Simulation summary

Q: What does DFT-r2SCAN give for TaRuRhCo (Pmmm) (uniaxially strained by +3% along [010], zero transverse strain)?
A: The computed E_g is 0.00 eV.

Task: estimate the DFT-PBEsol result for MgRh2Al (Fm-3m).
Answer: ρ 7.788 g/cc, average nearest-neighbor distance ⟨d_NN⟩ 2.611 Å, unit-cell edge length a 6.030 Å and mean bond length between the Rh site and its 8 nearest neighbours 2.611 Å

Q: What does PBE0@PBE give for ZnTe (uniaxially strained by +3% along [110], zero transverse strain)?
A: The computed E_g is 2.42 eV.
Measurements on unstrained ZnTe (F-43m) find a band gap of 2.26 eV.

Task: estimate the PW91 result for LiNiO6Br (P312).
Answer: volume per atom 10.8 Å³/atom

Task: estimate the DFT-PBE result for Pt2NiCu (P-6m2).
Answer: volume per atom 13.9 Å³/atom

Q: What does PET-OMAD-S+D3(BJ) (machine-learned potential) give for Hf2SiN4 (I-42d)?
A: The frequency of the lowest Γ-point optical mode (negative values denote imaginary frequencies) is 97.90 cm⁻¹.

Q: What does DFT-HSE06 give for ScCu2InO4 (P-3m1) (+1% uniaxial strain along [1-100])?
A: The computed direct gap E_g,dir is 2.851 eV.

Task: estimate the DFT (LDA) result for CdZnSe2 (P-4m2).
Answer: G_VRH 22.61 GPa, Young's modulus E in the Hill approximation 60.77 GPa, stiffness matrix element C11 100.5 GPa, stiffness matrix element C12 36.49 GPa and stiffness matrix element C13 56.27 GPa

Q: What does DFT-PBE give for Pb2HfNbO6 (P4/mmm)?
A: The density of states within about 0.2 eV of the Fermi energy is 0.384 states/eV per atom.

Q: What does DFT-PBEsol give for BiCrO3 (R32) (uniaxially strained by -2% along [0001])?
A: The mean lateral strain ε_lat is 0.638 %.

Q: What does MACE-MPA-0 (machine-learned potential) give for ordered Zr0.25Hf0.75O2 (C222)?
A: The volume per atom is 14.4 Å³/atom.

Task: estimate the DFT-PBEsol result for AgAl (Fd-3m).
Answer: volume per atom 16.7 Å³/atom
In the lab, AgAl (R-3m) shows a volume of 17.18 Å³/atom (diffraction).

Task: estimate the B3PW91 result for Sb3AsSe3 (R3m).
Answer: computed E_g 1.81 eV

Q: What does PET-OMAD-S (machine-learned potential) give for HfSiC2 (P6_3mc) (remark: without LO-TO splitting)?
A: The top zone-centre optical mode is 800 cm⁻¹.

Task: estimate the rev-vdW-DF2 result for PNbC2 (P6_3mc).
Answer: volume per atom 11.8 Å³/atom

Q: What does PBEsol+D3(BJ) give for KInSe2 (I-42d) (+1% biaxial strain parallel to (001))?
A: The direction-averaged hole mass m_h (harmonic mean) is 0.588 mₑ.